Computed values

Task: estimate the GGA-PBEsol result for scandium zinc gallium silicide (ScZnGaSi) (space group Pmmm, no. 47) (remark: without LO-TO splitting).
Answer: highest optical phonon frequency at Γ 327 cm-1

Task: estimate the N12 result for LaAg2Zn (space group R-3m).
Answer: V/N 22.3 Å³/atom

Task: estimate the GGA-PBEsol result for magnesium vanadium oxide (Mg2V2O7) (space group C2/m, no. 12) (remark: doubtful: two programs disagree under PBEsol).
Answer: minimum optical phonon frequency ω_min at the Γ point (imaginary modes negative) 82.86 cm-1

Q: What does DFT-LDA give for Al4N2PSb (space group P-4m2, no. 115)?
A: The formation energy from the elements is -0.70 eV atom⁻¹.

Task: estimate the rev-vdW-DF2 result for ZrNiCuAl (space group F-43m).
Answer: calculated band-gap energy 0.00 eV

Q: What does HISS give for CuRh2Zn intermetallic (space group I-4m2, no. 119) (using the IrRh2Zn cell parameters)?
A: The electronic density of states near the Fermi level (within about 0.2 eV) is 0.307 states/eV per atom, the near-EF spin polarization is 1.52 % and the maximum atom-resolved spin moment is 0.848 μ_B.

Q: What does PET-MAD-S 1.6 (machine-learned potential) give for RuCu2Al2 (space group P3m1)?
A: The Hill shear modulus is 48.21 GPa, the polycrystalline Young's modulus (Hill) is 128.4 GPa, the C11 is 192.1 GPa, the C12 is 104.0 GPa, the C13 is 71.17 GPa and the C33 is 269.9 GPa.

Task: estimate the PET-OMat-S (machine-learned potential) result for AlAs2Ga3N2 (space group R3m, no. 160).
Answer: V/N 17.2 Å³/atom

Task: estimate the r2SCAN meta-GGA result for In2Se (space group C2/m).
Answer: electronic density of states near the Fermi level (within about 0.2 eV) 0.211 states/eV per atom

Q: What does PET-MAD-S 1.6+D3(BJ) (machine-learned potential) give for AsIn7P3Sb3 (space group R3m, no. 160)?
A: The V/N is 29.4 Å³/atom.

Task: estimate the GGA-PBEsol result for HfIrRhNi intermetallic (space group Pmmm, no. 47) (remark: without LO-TO splitting).
Answer: highest optical phonon frequency at Γ 223 cm-1

Q: What does r2SCAN meta-GGA give for Ti3Sn (space group Pm-3m) (-1.6% biaxial strain in the (001) plane)?
A: The calculated band-gap energy is 0.00 eV.

Q: What does DFT-LDA give for O6SbScSr2 (space group I4/m, no. 87) ((110) biaxial strain, ε∥ = +1.6%, ε⊥ = 0)?
A: The calculated min. direct gap is 3.478 eV.

Task: estimate the r2SCAN meta-GGA result for cadmium lead fluoride (CdPbF6) (space group R-3, no. 148) ((0001) biaxial strain, ε∥ = +3%, ε⊥ = 0).
Answer: minimum optical phonon frequency ω_min at the Γ point (imaginary modes negative) 91.75 cm-1

In the lab, As2HgO6 (P-31m) shows a volume of 11.28 Å³/atom (293 K, diffraction).
Task: estimate the PET-OMat-S (machine-learned potential) result for As2HgO6 (space group P-31m, no. 162).
Answer: V/N 12.1 Å³/atom

Task: estimate the GGA-PBEsol result for AsCa4P2Rb (space group P4/mmm, no. 123).
Answer: harmonic average of the effective mass of holes over crystal directions 0.503 m₀

Experiment gives unstrained Ba3SrTa2O9 (P-3m1) a = 5.95, c = 7.47 Å (powder).
Q: What does r2SCAN meta-GGA give for barium strontium tantalum oxide (Ba3SrTa2O9) (space group P-3m1, no. 164) (-1% (0001) biaxial strain)?
A: The unit cell dimension a is 5.902 angstrom, the c-axis length is 7.669 angstrom, the ρ is 7.217 g/cm^3, the ⟨dNN⟩ is 2.175 angstrom, the shortest bond length from Ba to its first coordination sphere is 2.896 angstrom and the longest Ba bond length in the first coordination shell is 2.953 angstrom.

Q: What does AM05 give for cobalt palladium copper nitride (CoPdCu2N) (space group P4/mmm, no. 123) ((001) biaxial strain, ε∥ = -4.5%, ε⊥ = 0)?
A: The net magnetization is 0.27 μB/atom.

Q: What does GGA-PBEsol give for BaN6 (space group Fddd) (on the lattice of CaN6)?
A: The minimum optical phonon frequency ω_min at the Γ point (imaginary modes negative) is -129.9 cm-1, the average ε∞ is 3.822 and the long-wavelength refractive index n∞ averaged over polarisation directions is 1.955.

Q: What does GGA-PBEsol give for CaAg2 intermetallic (space group Imma, no. 74) (remark: without LO-TO splitting)?
A: The highest optical phonon frequency at Γ is 193 cm-1.

Task: estimate the r2SCAN meta-GGA result for titanium tin oxide (TiSn3O8) (space group C222, no. 21).
Answer: V/N 13.2 Å³/atom

Task: estimate the rMGGAC result for AlBAs2 (space group P-4m2) (-1.6% uniaxial strain along [001]).
Answer: calculated band-gap energy 1.34 eV

Task: estimate the r2SCAN meta-GGA result for SrCaCdS3 (space group C2/c) (on the lattice of SrCaMgS3) (remark: without LO-TO splitting).
Answer: highest optical phonon frequency at Γ 301 cm-1

Q: What does HSE06+BSE give for YScIn2N4 (space group R-3m)?
A: The n(589 nm) with excitonic effects is 2.921.

In experiments on unstrained OSr (Fm-3m), the volume is 17.18 Å³/atom (diffraction).
Q: What does DFT-LDA give for rocksalt OSr (uniaxially strained by +0.75% along [001])?
A: The V/N is 16.3 Å³/atom.

Q: What does GGA-PBEsol give for strontium calcium molybdenum oxide (SrCaMo2O8) (space group I-4, no. 82)?
A: The Hill shear modulus is 34.51 GPa, the polycrystalline Young's modulus (Hill) is 89.90 GPa, the highest zone-center phonon frequency of the computed cell is 886.5 cm-1, the SrMoO4–CaMoO4 mixing energy (I41/a endmembers as reference) is 7.241 meV atom⁻¹, the Poisson's ratio νH in the Hill approximation is 0.302 and the aggregate compressional wave velocity VP is 5.167 km s⁻¹.

Task: estimate the HSE06 hybrid DFT result for HgIn4Sb4S (space group R3m) (-1% uniaxial strain along [1-100]).
Answer: E_strained − E_unstrained 0.710 meV atom⁻¹ and applied uniaxial stress (σ > 0 for tension) -0.664 GPa

Task: estimate the r2SCAN meta-GGA result for ZrIr2Ga intermetallic (space group I4/mmm, no. 139) (using the TiIr2Ga cell parameters).
Answer: minimum optical phonon frequency ω_min at the Γ point (imaginary modes negative) 151.9 cm-1

Task: estimate the SCAN+rVV10 result for W4GaGe (space group P4/mmm) (remark: doubtful: it includes the strain energy of another functional's geometry).
Answer: formation energy from the elements 0.20 eV atom⁻¹

Task: estimate the PBEsol+SOC result for KAgSnCl6 (space group P312) (remark: doubtful).
Answer: harmonic average of the effective mass of holes over crystal directions 3.488 m₀

Task: estimate the TM result for InGe (space group Fd-3m).
Answer: V/N 21.3 Å³/atom

Q: What does GGA-PBEsol give for nickel gold silicide (Ni2AuSi) (space group P4/mmm, no. 123) (remark: without LO-TO splitting)?
A: The highest optical phonon frequency at Γ is 266 cm-1.